PBEsol gives ordered In0.8Ga0.2As in No. 82 a shear modulus (Hill average) of 28.95 GPa, a Young's modulus (Hill average) of 74.46 GPa, an elastic constant C11 of 90.22 GPa, an elastic constant C12 of 38.23 GPa, an elastic constant C13 of 45.20 GPa and an elastic constant C33 of 83.76 GPa.
PBEsol predicts that HfNbWC2 in No. 160 has an energy of formation of -0.56 eV per atom.
r²SCAN predicts that Rb2CdF2Br2 in No. 139 (remark: doubtful) has a hole mass (harmonic mean over directions) of 2.169 m_e.
EAM (force field) predicts that WPt2Cu in No. 123 (+1.5% biaxial strain in the (100) plane, other dimensions held) has a lowest optical phonon at the zone centre (negative if imaginary) of 64.46 cm⁻¹.
HSE06 predicts that CaFe2Si2 in I4/mmm (+2% uniaxial strain along [100]) (remark: doubtful) has a volume of 17.0 Å³ per atom.
r2SCAN-L gives ordered Zr0.5Ti1.5CS in No. 156 a density of states within about 0.2 eV of the Fermi level of 0.274 states/eV per atom.
SevenNet-0 (machine-learned potential) predicts that GaAl6Sb4As3 in No. 160 has a lowest optical phonon at the zone centre (negative if imaginary) of 26.96 cm⁻¹.
HSE12s gives AuAg in No. 141 a volume of 17.7 Å³ per atom.
HSE06 predicts that TiZrTa2Ge2 in I4mm has an energy of formation of -0.63 eV per atom.
GFN1-xTB (tight binding) gives wurtzite InAs in P63mc (-4.5% biaxial strain in the (0001) plane) a volume of 26.7 Å³ per atom. Experiment gives unstrained InAs (F-43m) a volume of 27.79 Å³/atom (diffraction).
PET-OMat-S (machine-learned potential) gives Ca3VN3 in Cmcm an energy of formation of -1.11 eV per atom.
r²SCAN predicts that Pt2GeSi in Pmn21 has an electron-phonon coupling constant λ of 0.469 and an electrons' mean free path at 300 K of 7.352 nm.
PBEsol+DMFT predicts that Hf3MoRu2 in P4/mmm has a calculated band gap of 0.00 eV.
r²SCAN gives HfRh2Cu in Fm-3m a density of 12.55 g/cm³, a mean distance to the nearest neighbour of 2.680 Å, a lattice constant a of 6.189 Å and a mean distance from the Hf site to its 8 nearest neighbours of 2.680 Å.
PBEsol gives B4PAsSb2 in I-42m (remark: without LO-TO splitting) a top optical phonon of 699 cm⁻¹.
vdW-DF3-opt2 predicts that BaCaGa in P4/nmm has an energy of formation of -0.35 eV per atom.